Formula & Space group & System & Theory & Remark & ω$_{max}$(Γ) [cm^-1] & experiment \\
\hline
hexagonal lanthanum sesquioxide & P-3m1 & +1.5% biaxial strain in the (0001) plane & DFT (PBEsol) & without LO-TO splitting & 436 & unstrained La2O3 (P-3m1): highest zone-centre phonon = 408 cm⁻¹ (single crystal, Raman spectroscopy) \\
2H-zinc monoselenide & - & +2% biaxial strain in the (0001) plane & DFT (PBEsol) & without LO-TO splitting & 211 & unstrained ZnSe (zincblende, F-43m): highest zone-centre phonon = 207 cm⁻¹ (Raman scattering) \\